vdW-DF-cx predicts that wurtzite LiF (P63mc) has a volume per atom of 11 Å3/atom. Experiment gives LiF (Fm-3m) a volume of 8.17 Å³/atom (diffraction).